Calculated properties

Sn3MgO4, sheet | TPSS (remark: doubtful) | electron affinity: 1.90 eV
Sn2SSe, freestanding sheet, +2.4% uniaxial strain along the shortest lattice vector | rev-vdW-DF2 | energy relative to the unstrained cell: 2.607 meV/atom | uniaxial stress, positive in tension: 0.807 N/m
LaIn2N3 [P-3m1] | PET-OMat-S (machine-learned potential) | lowest optical phonon at the zone centre (negative if imaginary): 57.22 cm⁻¹
YInAlN3 [P3m1] | B3LYP | calculated band gap: 3.19 eV
SrZr3O6 [P4/mmm], on the lattice of SrTi3O6 | PBE | calculated band gap: 0.00 eV
Li4CaN2 [I41/amd] | MACE-MPA-0 (machine-learned potential) | elastic constant C44: 27.14 GPa | Poisson's ratio (Hill average): 0.255 | longitudinal speed of sound in a polycrystal: 7.809 km/s | transverse speed of sound in a polycrystal: 4.478 km/s | elastic Debye temperature: 632.7 K
BaPbNb2O6 [P4/mmm] | PBEsol | energy of formation: -2.51 eV/atom
T′-Pr2CuO4 [I4/mmm], +1% biaxial strain in the (001) plane | PBE | net moment: 0.50 μB/atom
Ga5AlN2P4 [Cm], -1% uniaxial deformation along [010] | PBEsol | lattice constant a: 13.57 Å | lattice constant b: 3.584 Å | lattice constant c: 8.588 Å | density: 4.356 g/cm³ | mean distance to the nearest neighbour: 2.126 Å | shortest distance from N to its first shell of neighbours: 1.970 Å
Sn2S3Se [P3m1], (11-20)-plane biaxial strain: +3% | GW (G₀W₀@PBE) | calculated smallest direct gap: 1.702 eV
TeSe3 [Cmmm] | LAK | density of states within about 0.4 eV of the Fermi level: 0.529 states/eV per atom
CoRu [Pm-3m], fixed CoFe cell | TPSS | calculated band gap: 0.00 eV
fluorite-type AuGa2 | LDA | bulk modulus: 100 GPa
PbSiGe2 [P3m1], -1.5% uniaxial deformation along [11-20] | SevenNet-l3i5 (machine-learned potential) | volume: 27.7 Å³/atom
Cu3InAlO6 [R3m] | RPBE | net moment: 0.22 μB/atom
cubic CoPb2TeO6, (001)-plane biaxial strain: +1% | PBE (remark: not the ground state) | density of states within about 0.2 eV of the Fermi level: 0.596 states/eV per atom | spin polarisation near the Fermi level: -99.31 % | largest spin moment on one atom: 2.536 μB | energy relative to the unstrained cell: 0.045 meV/atom | mean in-plane stress, positive in tension: 0.344 GPa; vs expt.: CoPb2TeO6 (P21/c): ordered moment = 2.43 μB (for Co, at 5 K, by neutron diffraction, on a powder)
Ag4PdAuSn2 [Pm] | SevenNet-l3i5 (machine-learned potential) | shear modulus (Hill average): 12.47 GPa | Young's modulus (Hill average): 35.83 GPa | Poisson's ratio (Hill average): 0.436 | longitudinal speed of sound in a polycrystal: 3.205 km/s | transverse speed of sound in a polycrystal: 1.080 km/s | elastic Debye temperature: 137.4 K
HfVSe4 [Cmmm] | HSEsol | net moment: 0.21 μB/atom
Sb2O2ClBr, sheet | PBEsol+D3 | ionization energy: 6.63 eV
B20 CoGe [P213] | MACE-MPA-0 (machine-learned potential) | volume: 12.4 Å³/atom
corundum-type Cr2O3, -1.5% uniaxial deformation along [0001] | PBEsol | lattice constant a: 4.879 Å | lattice constant c: 13.53 Å | density: 5.430 g/cm³ | mean distance to the nearest neighbour: 1.939 Å | shortest distance from Cr to its first shell of neighbours: 1.939 Å | longest distance from Cr to its first shell of neighbours: 1.996 Å; vs expt.: unstrained Cr2O3 (R-3c): density = 5.21 g/cm³ (specific gravity); unstrained Cr2O3 (corundum, R-3c): a = 4.958 Å (298 K)
C15 HfW2, +2% uniaxial deformation along [111] | PET-OMat-S (machine-learned potential) | volume: 18.6 Å³/atom; vs expt.: unstrained HfW2 (Fd-3m): volume = 18.16 Å³/atom (diffraction)
MgZnO2 [R-3m], (0001)-plane biaxial strain: +1.5% | PBE | strain normal to the (0001) plane: -0.861 %
FeIr2Sn3 [Cmmm], fixed FeCo2Sn3 cell | PBEsol | mean distance to the nearest neighbour: 2.574 Å | mean distance from the Ir site to its 10 nearest neighbours: 2.613 Å
Al2S3 [Cc] | HSE06@PBE | calculated band gap: 3.90 eV; vs expt.: Al2S3 (α, P61): band gap = 4.1 eV (300 K)
Cd3Zn3S5Se [Cm] | PET-OMat-S (machine-learned potential) | volume: 23.7 Å³/atom
Y2PCl3 [P4/mmm], (100)-plane biaxial strain: -0.75% | MACE-MPA-0 (machine-learned potential) | energy relative to the unstrained cell: 1.421 meV/atom | mean in-plane stress, positive in tension: -1.128 GPa
WMoO6 [P21/m], +1.5% uniaxial deformation along [001] | PBE | energy relative to the unstrained cell: 1.043 meV/atom | uniaxial stress, positive in tension: 1.758 GPa
Cd6S4TeSe [R3] | MACE-MPA-0 (machine-learned potential) | bulk modulus: 44 GPa
InAl5P6 [Pmm2], fixed InAl5As6 cell | PBEsol | mean distance to the nearest neighbour: 2.464 Å | mean distance from the P site to its 4 nearest neighbours: 2.486 Å
LaLuO3 [P3m1] | HSE06@PBE | calculated smallest direct gap: 6.418 eV; vs expt.: LaLuO3 (perovskite, Pnma): optical gap = 5.6 eV
GaAl3N4 [Pm], -1% biaxial strain in the (010) plane | PBEsol | hole mass (harmonic mean over directions): 0.665 m_e | energy relative to the unstrained cell: 2.632 meV/atom | mean in-plane stress, positive in tension: -3.947 GPa